Calculated properties

We ran DFT (PBEsol) on ZrNb2C3 in P-3m1 and found that its mass per unit volume is 7.514 g cm⁻³, its mean nearest-neighbour distance is 2.248 angstrom, its cell length a is 3.196 angstrom, its c lattice constant is 7.821 angstrom and its mean distance between the zirconium site and the 6 closest atoms is 2.303 angstrom.
When CsCl-type YZn (uniaxial strain ε = +1.5% along [001]) is calculated with DFT (PBEsol), the mass per unit volume is 5.846 g cm⁻³, the mean nearest-neighbour distance is 3.054 angstrom, the distance from yttrium to the closest atom in its first coordination shell is 3.054 angstrom, the longest Y–X distance (X = first-shell neighbor) is 3.054 angstrom and the average transverse strain is -0.564 %.
We ran r2SCAN meta-GGA on Cs2AgYCl6 in Fm-3m and found that its mass per unit volume is 3.652 g cm⁻³, its mean nearest-neighbour distance is 2.869 angstrom, its cell length a is 10.71 angstrom and its mean distance between the yttrium site and the 6 closest atoms is 2.627 angstrom. Experimentally, it has a = 10.698 Å (cubic elpasolite (K2NaAlF6 type)).
We ran DFT (PBEsol) on Cd3S2Se in I-4m2, no. 119 and found that its mass per unit volume is 5.130 g cm⁻³, its mean nearest-neighbour distance is 2.549 angstrom, its cell length a is 4.187 angstrom, its c lattice constant is 17.73 angstrom and its mean distance between the cadmium site and the 4 closest atoms is 2.563 angstrom.
We ran DFT (PBEsol) on half-Heusler ZrCoSb and found that its mass per unit volume is 8.264 g cm⁻³, its mean nearest-neighbour distance is 2.608 angstrom, its cell length a is 6.024 angstrom and its mean distance between the antimony site and the 4 closest atoms is 2.608 angstrom. Experiment gives ZrCoSb (F-43m) a = 6.068 Å (half-Heusler).
When NbMo2 in I4/mmm is calculated with DFT (PBEsol), the mass per unit volume is 9.854 g cm⁻³, the mean nearest-neighbour distance is 2.730 angstrom, the cell length a is 3.169 angstrom, the c lattice constant is 9.560 angstrom and the mean distance between the niobium site and the 8 closest atoms is 2.770 angstrom.
We ran DFT (PBEsol) on zinc-blende CdTe in F-43m (+1.5% uniaxial strain along [001]) and found that its mass per unit volume is 5.784 g cm⁻³, its mean nearest-neighbour distance is 2.818 angstrom, its distance from cadmium to the closest atom in its first coordination shell is 2.818 angstrom, its longest Cd–X distance (X = first-shell neighbor) is 2.818 angstrom and its average transverse strain is -0.595 %. In experiments on unstrained CdTe (cubic, F-43m), the density is 5.87 g/cm³ (300 K).
We ran DFT (PBEsol) on WCu2Pt in P4/mmm, no. 123 (remark: doubtful) and found that its mass per unit volume is 15.51 g cm⁻³.
When fluorite CdF2 in Fm-3m (+2.25% biaxial strain in the (001) plane) is calculated with DFT (PBEsol), the mass per unit volume is 6.252 g cm⁻³, the mean nearest-neighbour distance is 2.351 angstrom, the distance from cadmium to the closest atom in its first coordination shell is 2.351 angstrom, the longest Cd–X distance (X = first-shell neighbor) is 2.351 angstrom and the relative change in the (001) interplanar spacing is -1.655 %. In the lab, unstrained CdF2 (Fm-3m) shows a density of 6.33 g/cm³ (298 K).
We ran DFT (PBEsol) on rock-salt TiN in Fm-3m, no. 225 and found that its mass per unit volume is 5.522 g cm⁻³, its mean nearest-neighbour distance is 2.103 angstrom, its cell length a is 4.206 angstrom and its mean distance between the titanium site and the 6 closest atoms is 2.103 angstrom. When it is measured, the density is 5.43 g/cm³ (face-centred cubic) and a = 4.239 Å (fcc metal lattice, 298 K).
We ran DFT (PBEsol) on CaMg2Bi2 in P-3m1, no. 164 and found that its mass per unit volume is 5.706 g cm⁻³, its mean nearest-neighbour distance is 2.987 angstrom, its cell length a is 4.734 angstrom, its c lattice constant is 7.598 angstrom and its mean distance between the bismuth site and the 7 closest atoms is 3.078 angstrom. As measured, it has a density of 5.8 g/cm³ (Al2CaSi2 type, direct density measurement) and a = 4.73, c = 7.68 Å (diffraction).
When CdZnSSe in R3m, no. 160 is calculated with DFT (PBEsol), the mass per unit volume is 5.115 g cm⁻³, the mean nearest-neighbour distance is 2.439 angstrom, the cell length a is 4.016 angstrom, the c lattice constant is 20.14 angstrom and the mean distance between the cadmium site and the 4 closest atoms is 2.560 angstrom.
We ran DFT (PBEsol) on In3PAsSb in Imm2, no. 44 and found that its mass per unit volume is 5.412 g cm⁻³, its mean nearest-neighbour distance is 2.639 angstrom, its cell length a is 4.362 angstrom, its b-axis length is 4.363 angstrom, its c lattice constant is 18.44 angstrom and its mean distance between the indium site and the 4 closest atoms is 2.671 angstrom.
When AgMo3 in P4/mmm is calculated with DFT (PBEsol), the mass per unit volume is 10.45 g cm⁻³, the mean nearest-neighbour distance is 2.708 angstrom, the cell length a is 3.263 angstrom, the c lattice constant is 5.909 angstrom and the mean distance between the silver site and the 8 closest atoms is 2.809 angstrom.
We ran DFT (PBEsol) on Ta2NbCN2 in P-6m2, no. 187 and found that its mass per unit volume is 12.64 g cm⁻³, its mean nearest-neighbour distance is 2.216 angstrom, its cell length a is 2.961 angstrom, its c lattice constant is 8.559 angstrom and its mean distance between the niobium site and the 6 closest atoms is 2.214 angstrom.
When TaWGe4 in P4/mmm, no. 123 is calculated with DFT (PBEsol), the mass per unit volume is 11.81 g cm⁻³, the mean nearest-neighbour distance is 2.711 angstrom, the cell length a is 3.330 angstrom, the c lattice constant is 8.310 angstrom and the mean distance between the tantalum site and the 10 closest atoms is 2.745 angstrom.